Compound & Space group & Case & Functional & Volume [Å³ per atom] & experiment \\
\hline
Ti4AlGeC2 & P-6m2 & biaxial ε_∥ = +2.4%, (0001) plane & PET-OMat-S (machine-learned potential) & 14 & - \\
CSiO4 & I-4 & - & MACE-MPA-0 (machine-learned potential) & 11 & - \\
GaAlAsSb & P3m1 & - & PBE & 27 & - \\
Cd3STe2 & Cm & - & r2SCAN & 32 & - \\
Zn4S3O & P3m1 & - & PBEsol & 17 & - \\
cubic SrTiO3 & Pm-3m & +1.6% uniaxial strain along [111] & PBE+U & 13 & unstrained SrTiO3 (Pm-3m): volume 11.85 Å³/atom (diffraction) \\
ordered Cd0.25Zn0.75O & P3m1 & - & MACE-MPA-0 (machine-learned potential) & 13 & - \\
ordered Hf0.5Zr0.5O2 & I41/a & uniaxial [001] strain of +0.8% & PBE & 12 & - \\